Simulation summary

- triclinic C4H5N3Se5 (P-1): HSE06+D3(BJ) computed band gap 1.8 eV
- rhombohedral ReB3 (R-3m), (0001) plane strained biaxially by +3%: r²SCAN strain normal to the (0001) plane -2.559 %
- hexagonal SnPdU (P6/mmm): GGA-PBEsol (remark: doubtful: the average over energy may be far from the value at the Fermi level itself, and can even change the other way) density of states within about 0.2 eV of the Fermi level 1.863 states/eV per atom
- orthorhombic InPd2RuMg3Ge2 (Amm2): AM05 (remark: doubtful: it includes the strain energy of another functional's geometry) energy of formation -0.4 eV/atom
- tetragonal SnNiCo2 (P4/mmm): DFT-LDA (remark: doubtful: it relaxed to a cell whose proportions differ from the given one's by over 8%) energy of formation 0.0 eV/atom
- monoclinic InScS3 (P2/m): mBJ mean electron mass 0.64 m_e
- triclinic HgCuGe2P3As (P1): HSE (remark: doubtful: it includes the strain energy of another functional's geometry) energy of formation 0.0 eV/atom
- trigonal Sn2CuPd2Au (P3m1), [1-100] axis strained by +1%, remaining dimensions unchanged: HSE density of states within about 0.2 eV of the Fermi level 0.262 states/eV per atom, energy relative to the unstrained cell 0.959 meV/atom, uniaxial stress, positive in tension 1.714 GPa
- tetragonal FeNb4Ta3 (P4/mmm), magnetic ordering: ferromagnetic: WC density of states within about 0.4 eV of the Fermi level 1.063 states/eV per atom, spin polarisation near the Fermi level 2.99 %, largest spin moment on one atom 1.033 μB
- monoclinic benzene (C6H6), at p = 1 GPa: HSE06+D3 mean electron mass 1.23 m_e
- tetragonal NbHf2AlO8 (I-4m2): GGA-PBEsol onset of strong absorption (10 per μm) 4.146 eV, reflectance at 589 nm 14.24 %, refractive index at 589 nm 2.212, extinction coefficient at 589 nm 0.000, refractive index at 193 nm 2.598, extinction coefficient at 193 nm 1.159
- Co2Ir3Al4 (Pmmm), on the lattice of Co2Cu3Al4: GGA-PBEsol mean distance to the nearest neighbour 2.403 Å, mean distance from the Ir site to its 10 nearest neighbours 2.482 Å
- rhombohedral NiPt (R-3m), magnetic ordering: ferromagnetic: DFT-LDA net moment 0.4 μB/atom; vs measured: NiPt (disordered, Fm-3m): saturation moment per atom 0.25 μB (disordered, vibrating sample magnetometer)
- tetragonal ordered Mg0.5Zn1.5LaAl2 (P-4m2): GGA-PBEsol volume 20 Å³/atom
- triclinic C24H18N6 (P-1), at p = 0.5 GPa: r²SCAN+D3(BJ) volume 9 Å³/atom; vs measured: C24H18N6 (P-1) at ambient pressure: volume 10.20 Å³/atom (298 K, diffraction)
- monoclinic ordered Mg0.125Cd0.125Hg0.5Zn0.25Te (Cm): GGA-PBEsol volume 33 Å³/atom
- Fe4CoIn2 (R-3m): r²SCAN net moment 1.6 μB/atom
- tetragonal Cu2Ta (I4/mmm): DFT-LDA computed band gap 0.0 eV
- rhombohedral Al6InP7 (R3m), under uniaxial strain of -1% in the [11-20] direction: r²SCAN volume 21 Å³/atom
- orthorhombic InCuSbSe4 (Imma), with the lattice vectors of CuInSbS4: PBEsol+D3(BJ) density of states within about 0.4 eV of the Fermi level 0.269 states/eV per atom
- monoclinic Co2CrSe4 (C2/m): r²SCAN mean distance from the Cr site to its 8 nearest neighbours 2.626 Å
- tetragonal CuAg3Co3Rh (P-4m2), (110) plane strained biaxially by -2.25%: SevenNet-l3i5 (machine-learned potential) energy relative to the unstrained cell 9.478 meV/atom, mean in-plane stress, positive in tension -4.689 GPa
- orthorhombic CoMnV6 (Cmmm), at p = 2.5 GPa: r²SCAN volume 12 Å³/atom
- rhombohedral AlRu4Nb3 (R-3m): r²SCAN shear modulus (Hill average) 55.92 GPa, Young's modulus (Hill average) 156.0 GPa, elastic constant C11 369.3 GPa, elastic constant C12 197.6 GPa, elastic constant C13 182.8 GPa, elastic constant C33 360.9 GPa